formula; symmetry; functional; volume [A^3/atom]; measured
IrO₅Ra₂; Pnma, no. 62; r2SCAN meta-GGA; 16.0; -
BaPb₄Tl₂; C2/m, no. 12; r2SCAN meta-GGA; 33.6; -
Co₃GaGd₃; Cmcm, no. 63; r2SCAN meta-GGA; 19.7; -
ThIr2Si2; P4/nmm; r2SCAN meta-GGA; 17.3; -
LiSnP; R-3m; vdW-DF-cx; 20.5; -
Pb₂Pd₃Sb; Cmc2₁, no. 36; r²SCAN+rVV10; 21.1; -
Bi4Te3S3; R3m; r²SCAN+D4; 30.6; -
Al₃LaNi₂; Cmcm, no. 63; r2SCAN meta-GGA; 16.8; volume 17.06 Å³/atom (diffraction)
NOZr₆; R32, no. 155; r2SCAN meta-GGA; 18.1; -
Nd₂OPb; P4/nmm, no. 129; HSE06 hybrid DFT; 25.1; -
BiCa₂F; Cmcm, no. 63; r2SCAN meta-GGA; 25.2; -
O₄SnTi; Cmm2, no. 35; DFT (PBEsol); 11.3; -
BFeHo; P4/nmm, no. 129; r²SCAN+rVV10; 15.3; -
Ag₆Ca₃In₅; Immm, no. 71; r2SCAN meta-GGA; 23.0; -
InNaSe₂; Fd3̄m, no. 227; r²SCAN+rVV10; 23.4; InNaSe2 (R-3m): volume 23.79 Å³/atom (diffraction)
BaH₂O; Pnma, no. 62; r2SCAN meta-GGA; 14.0; -